Calculated properties

Task: estimate the r²SCAN result for IrSn₂ in Fm3̄m, No. 225.
Answer: E_coh 4.81 eV atom⁻¹

Q: What does B3LYP give for BaSn₂S₅ in Pccn, No. 56?
A: The a-axis lattice constant is 6.808 Å, the b-axis lattice constant is 10.885 Å and the lattice parameter c is 12.134 Å.
In the lab, it shows a = 6.674, b = 10.607, c = 11.394 Å (293 K, diffraction, on the paper's own axes).

Task: estimate the r²SCAN0 result for Ag₅IO₆ in R3̄c, No. 167 (geometry optimized with r2SCAN).
Answer: computed energy gap 2.09 eV
Experimentally, Ag5IO6 (R-3c) has a band gap of 1.4 eV (optical).

Q: What does AM05 give for chalcopyrite ZnSiP₂ in I4̄2d, No. 122?
A: The orientation-averaged shear modulus G is 55.9 GPa, the effective isotropic Young modulus Y is 139 GPa, the Poisson coefficient ν in the isotropic approximation is 0.245, the stiffness matrix element C11 is 143 GPa, the stiffness matrix element C12 is 62.3 GPa and the stiffness matrix element C13 is 66.6 GPa.